Q: What does DFT-LDA give for Al4As3P in Pm-3m?
A: The volume per atom is 17.3 A^3/atom.

Q: What does PET-OMat-S (machine-learned potential) give for Fe₃Ni₄Pd in Cmmm?
A: The volume per atom is 11.8 A^3/atom.

Task: estimate the DFT (PBEsol) result for BaLiCuAs₂ in P4/nmm.
Answer: volume per atom 20.2 A^3/atom

Task: estimate the DFT (PBEsol) result for CsTlCu₂Ti₂Se₆ in Pm.
Answer: volume per atom 23.6 A^3/atom

Task: estimate the r2SCAN meta-GGA result for Sc3PdNi2 in P4/mmm.
Answer: volume per atom 16.3 A^3/atom

Q: What does SevenNet-0 (machine-learned potential) give for LaCu₄In in Cmmm?
A: The volume per atom is 17.8 A^3/atom.

Q: What does mBEEF give for TiIrGe in P6̄m2?
A: The volume per atom is 14.6 A^3/atom.

Task: estimate the MEAM (force field) result for Fe₃Al₅ in P4/mmm.
Answer: volume per atom 13.5 A^3/atom

Task: estimate the DFT (PBEsol) result for KAgF₆ in R3̄m.
Answer: volume per atom 15.1 A^3/atom

Q: What does DFT (PBEsol) give for ScPd₆Bi in P4/mmm?
A: The volume per atom is 16.0 A^3/atom.

Task: estimate the DFT (PBEsol) result for LaScZnIn in P42/mmc.
Answer: volume per atom 24.2 A^3/atom

Task: estimate the r2SCAN+SOC result for LaRu₂Si₂N in I4/mmm.
Answer: volume per atom 16.0 A^3/atom

Q: What does PET-OMat-S (machine-learned potential) give for Hg₃Zn₃Se₂S₂Te₂ in Cm?
A: The volume per atom is 27.8 A^3/atom.

Q: What does rVV10+SOC give for Y2ScTi3Pt3 in Amm2?
A: The volume per atom is 20.3 A^3/atom.

Q: What does r2SCAN meta-GGA give for Ce₄S₅O₃ in P4̄3m?
A: The volume per atom is 19.8 A^3/atom.

Q: What does r2SCAN meta-GGA give for Sr₄Mg₃Al in P4/mmm?
A: The volume per atom is 35.3 A^3/atom.

Q: What does DFT (PBEsol) give for IrRh in Pmmn?
A: The volume per atom is 13.8 A^3/atom.

Q: What does DFT (PBEsol) give for La2TaNbO8 in Cm?
A: The volume per atom is 13.5 A^3/atom.

Task: estimate the DFT (PBEsol) result for TiAlV2C4 in C2/m.
Answer: volume per atom 9.1 A^3/atom

Task: estimate the WC result for KRh₂P₂ in I4/mmm.
Answer: volume per atom 19.4 A^3/atom
In experiments on KRh2P2 (I4/mmm), the volume is 19.59 Å³/atom (diffraction).

Q: What does MACE-MPA-0 (machine-learned potential) give for Ba₂SrLa₄O₉ in R3?
A: The volume per atom is 19.6 A^3/atom.

Task: estimate the HSE06 hybrid DFT result for GaSiGe₂C₃N in Pm.
Answer: volume per atom 11.3 A^3/atom

Q: What does PET-OMat-S (machine-learned potential) give for PbCdSn₂Te₃Se in Pmmm?
A: The volume per atom is 31.3 A^3/atom.

Q: What does HSE06 hybrid DFT give for BaSrIrGa in Cm?
A: The volume per atom is 35.3 A^3/atom.

Task: estimate the DFT (PBEsol) result for Ag₇Au₂Cu₆ in R3.
Answer: volume per atom 16.0 A^3/atom

Task: estimate the r2SCAN+rVV10 result for LuCoH₃ in Cmcm.
Answer: volume per atom 8.4 A^3/atom

Q: What does r2SCAN meta-GGA give for Ca2Pd in P-62m?
A: The volume per atom is 26.9 A^3/atom.

Q: What does MACE-MPA-0 (machine-learned potential) give for Cu₃ScIn₂O₆ in C2/m?
A: The volume per atom is 14.0 A^3/atom.

Task: estimate the r2SCAN+SOC result for Ta₂V₂GaGe in C2/m.
Answer: volume per atom 15.0 A^3/atom

Q: What does PET-OMat-S (machine-learned potential) give for La₈P₄S₃ in C2/m?
A: The volume per atom is 28.1 A^3/atom.

Q: What does MS-B86bl give for Cs₃KH₄S₂Se₂ in P1?
A: The volume per atom is 35.4 A^3/atom.

Q: What does BLYP give for BaSrSi in Pnma?
A: The volume per atom is 38.1 A^3/atom.